Calculated properties

PbSi5Ge6 [P3m1], gallium replacing silicon (Ga_Si) (site 3 of 5), 5% Ga; PBE; lattice constant a 4.040 Å; lattice constant c 20.10 Å; mean distance from the doped site to its 4 nearest neighbours 2.461 Å; change in volume per atom -0.015 %
GeSi3 [C2/m], neutral missing silicon atom (v_Si) (next to 1 Ge and 3 Si), 32-atom cell; LDA (remark: doubtful: a label or description may not fit the structure that was computed); mean outward shift of the defect site's first shell of neighbours -0.555 Å; largest shift of a host atom 1.903 Å
Mo [Im-3m], (110) surface, 8.8 Å film; LDA; work function 4.92 eV [experiment: work function 4.95 eV ((110) face)]
CuNiSi [F-43m]; PBEsol; bulk modulus 160 GPa
CdPbSe2 [Pmn2_1]; HSE06@PBE; calculated smallest direct gap 1.491 eV
tetradymite-type Sb2SeTe2, neutral missing selenium atom (v_Se), 35-atom cell, from the pure elements; LDA; defect formation energy 1.99 eV
L11 CuNi (11-20) surface [R-3m], 3.8 Å film; PBE; mean distance to the nearest neighbour 2.408 Å; distance between the film's outermost nuclei 2.474 Å; shortest distance between two atoms 2.287 Å
cubic elpasolite cesium sodium yttrium fluoride, sulfur replacing fluorine (S_F), 16.7% S; TPSS; net spin moment of the cell 1 μB; largest spin moment on one atom 0.668 μB
Mg2Zn4S3Te3 [Cm], In substituting for Zn (next to 1 S and 3 Te), 1 in 12; PBEsol; substitution energy 1.43 eV
PbTl, (11-20)-oriented slab, about 10 Å thick ({110} on the underlying cubic axes), with In for the outermost Pb; PBEsol; work function 3.88 eV
half-Heusler PdScSb (110) surface, 11.1 Å film; PBEsol; surface energy 1.40 J/m²
chalcopyrite magnesium silicon nitride (110) surface [I-42d], 14.7 Å film; HSE06@PBE; ionization potential 6.24 eV
Ta3CN2 [Amm2], (010) surface, 18.3 Å film; PBE; work function 4.09 eV
TiZrS4 [P-3m1], neutral missing zirconium atom (v_Zr), 24-atom cell, from the pure elements; LDA (remark: doubtful: it includes the strain energy of another functional's geometry); defect formation energy 9.01 eV
calcium diazenide, (100)-oriented slab, about 9 Å thick, with Sr for the outermost Ca; LDA; density of states within about 0.2 eV of the Fermi level 0.567 states/eV per atom
ZrGeSi (010) surface [Fdd2], 11.4 Å film; PBEsol (remark: doubtful: it includes the strain energy of another functional's geometry); surface energy 1.80 J/m²